DFT results

Calculations on Mg$_2$SnGeN$_4$ (space group Pc, No. 7) with optB86b-vdW yield a calculated VBM–CBM gap of 1.8 eV.
In experiments on CdZn3O4 (alloy, P63mc), the band gap is 2.46 eV (film, near-band-edge luminescence). Calculations on CdZn3O4 (space group P3m1) with r2SCAN+D3(BJ) yield a calculated VBM–CBM gap of 0.6 eV.
In experiments on Mg0.5Zn0.5O (alloy), the band gap is 4.5 eV (film). Calculations on ordered Mg$_{0.5}$Zn$_{0.5}$O(11$\bar{2}$0) surface (space group P3m1, No. 156) (9.8 Å slab) with GGA-PBE yield a calculated VBM–CBM gap of 2.2 eV.
With HSE, we obtain for ordered In0.5Ga0.5AlSe2.5S0.5 (space group No. 6) a calculated VBM–CBM gap of 1.7 eV.
Calculations on Zn5S3Te2 (space group C2) with GGA-PBEsol yield a calculated VBM–CBM gap of 1.5 eV.
Calculations on Rb$_2$SnBr$_2$I$_4$ (space group Imm2, No. 44) with HSEsol yield a calculated VBM–CBM gap of 1.1 eV.
Calculations on Pt$_3$Te$_4$S$_2$ (space group R3, No. 146) with GGA-PBE yield a calculated VBM–CBM gap of 0.0 eV.
Calculations on TiTaAlC(10$\bar{1}$0) surface (space group P$\bar{3}$m1, No. 164) (13.3 Å slab) with GGA-PBE yield a calculated VBM–CBM gap of 0.0 eV.
With HSE06@PBE, we obtain for Zn$_3$STe$_2$(11$\bar{2}$0) surface (space group P3m1, No. 156) (8.3 Å slab) a calculated VBM–CBM gap of 2.7 eV.
In experiments on Hf0.5Ti0.5O2 (orthorhombic, Pbcn), the optical gap is 3.42 eV (film, as deposited, indirect allowed transition, XPS Hf:Ti 0.48:0.52, optical absorption). Calculations on ordered Hf$_{0.5}$Ti$_{0.5}$O$_2$ (space group P2$_1$, No. 4) with HSE yield a calculated VBM–CBM gap of 4.0 eV.
With PBE0@PBE, we obtain for CuPt-ordered InP$_{0.5}$As$_{0.5}$(11$\bar{2}$0) surface (8.5 Å slab) a calculated VBM–CBM gap of 2.3 eV.
Calculations on V$_2$TaNbO$_8$ (space group C222, No. 21) with r²SCAN yield a calculated VBM–CBM gap of 0.0 eV.
Experimentally, HfS2 (P-3m1) has a band gap of 1.96 eV (n-type). With GGA-PBEsol, we obtain for an isolated sheet of 1T-HfS$_2$ (layer count 2) a calculated VBM–CBM gap of 1.1 eV.
Calculations on GeSb$_2$STe$_3$ (space group R3m, No. 160) with AM05 yield a calculated VBM–CBM gap of 0.3 eV.
When PtSe2 (1T, P-3m1) is measured, the optical gap is 0.75 eV (few layers, 2 layers, 300 K, spectroscopic ellipsometry). Calculations on an isolated sheet of 1T-PtSe$_2$ (layer count 2) with GGA-PBE yield a calculated VBM–CBM gap of 0.2 eV.
Experimentally, Ga0.75Al0.25As (alloy, F-43m) has a band gap of 1.81 eV (film, 300 K, direct, reflectivity). With HSE06+D3(BJ), we obtain for the (11-20) surface of Ga3AlAs4 (space group P3m1) (6.0 Å film) a calculated VBM–CBM gap of 1.5 eV.
In the lab, Pd0.5Co0.5 (alloy) shows a band gap of 0 eV (metallic, no gap). With optB88-vdW, we obtain for CoPd (space group Pmmn) a calculated VBM–CBM gap of 0.0 eV.
Calculations on VMoCoNi3 (space group C2) with WC yield a calculated VBM–CBM gap of 0.0 eV.
As measured, bulk InS (Pnnm) has a band gap of 1.9 eV (single crystal, 300 K, optical measurements). Calculations on an isolated sheet of InS (space group C2/m, No. 12) (layer count 2) with PBE+D3(BJ) yield a calculated VBM–CBM gap of 1.9 eV.
Experiment gives Ga2AlN3 (alloy, P63mc) a band gap of 4.09 eV (film, photoluminescence peak). Calculations on Ga$_2$AlN$_3$ (space group Imm2, No. 44) with HSE06@PBE yield a calculated VBM–CBM gap of 3.5 eV.
As measured, NbNO (P21/c) has a band gap of 2.1 eV (film). Calculations on NbNO(110) surface (space group I4$_1$md, No. 109) (5.6 Å slab) with HSE06@PBE yield a calculated VBM–CBM gap of 3.3 eV.
With LDA, we obtain for a (110) thin film of NiPt (parent-cubic {100} orientation, thickness of about 8 Å, with replacement of the outermost platinum by aluminum) a calculated VBM–CBM gap of 0.0 eV.
In experiments on GaAl3O6 (alloy, R-3c), the band gap is 7.88 eV (film, XPS energy-loss onset). With HSE06@PBE, we obtain for GaAl3O6 (space group R-3) a calculated VBM–CBM gap of 6.4 eV.
Measurements on InGaZnO4 (R-3m) find a band gap of 3.5 eV (single crystal). With r²SCAN, we obtain for InGaZnO$_4$ (space group R3m, No. 160) a calculated VBM–CBM gap of 1.8 eV.